DFT-PBEsol predicts that VWMoMn (space group P4$_2$/mmc) (-1% uniaxial strain along [001]) has a theoretical VBM–CBM gap of 0.00 eV.
r²SCAN0 predicts that brannerite-type zinc metavanadate (+3% biaxial strain in the (010) plane, other dimensions held) has a theoretical VBM–CBM gap of 4.75 eV. In the lab, unstrained ZnV2O6 (C2/m) shows a band gap of 2.09 eV (powder, diffuse reflectance).
DFT (r2SCAN) predicts that SnGeSi6 (space group C2) (C2 order) has a formation energy of 0.06 eV/atom.
DFT-PBEsol gives KHCl$_2$ (space group R$\bar{3}$m) a c$_{33}$ of 23.52 GPa, a c$_{44}$ of 1.32 GPa, a Poisson's ratio (Hill) of 0.417, a longitudinal wave speed c$_L$ in a polycrystal of 3.133 km/s, a speed of sound (shear waves, polycrystal) of 1.184 km/s and a Debye temperature (elastic) of 128.2 K.
DFT (r2SCAN) gives alpha-B (space group R-3m) (+1.6% uniaxial strain along [11-20]) a V/N of 7.3 Å3/atom. When unstrained B (R-3m) is measured, the volume is 7.32 Å³/atom (diffraction).
rev-vdW-DF2 gives Ge3PO4F3 (space group R3) a V/N of 15.7 Å3/atom.
DFT-PBEsol gives MnPtCo$_3$Ni$_3$ (space group Amm2) a d$_{max}$ from Mn to its first coordination shell of 2.580 Å.
DFT-PBEsol gives Zr$_{10}$MnW (space group P$\bar{1}$) (remark: without LO-TO splitting) a highest phonon wavenumber at q = 0 (without LO–TO splitting) of 202 1/cm.
PET-MAD-S 1.6 (machine-learned potential) gives CsLiZnF$_6$ (space group P$\bar{3}$1c) a V/N of 16.6 Å3/atom.
rev-vdW-DF2 gives TiSnPtS$_6$ (space group P3m1) (on the lattice of ZrSnPtS6) (remark: doubtful: the gap is so narrow that the bands may be inverted) a hole conductivity effective mass (directional harmonic mean) of 1.301 m₀.
PET-OMat-S (machine-learned potential) gives Sr$_2$GeTe$_4$ (space group P2$_1$/m) (remark: without LO-TO splitting) a highest phonon wavenumber at q = 0 (without LO–TO splitting) of 225 1/cm.
DFT-PBEsol gives Mn$_2$CuIn (space group F$\bar{4}$3m) a V/N of 14.2 Å3/atom.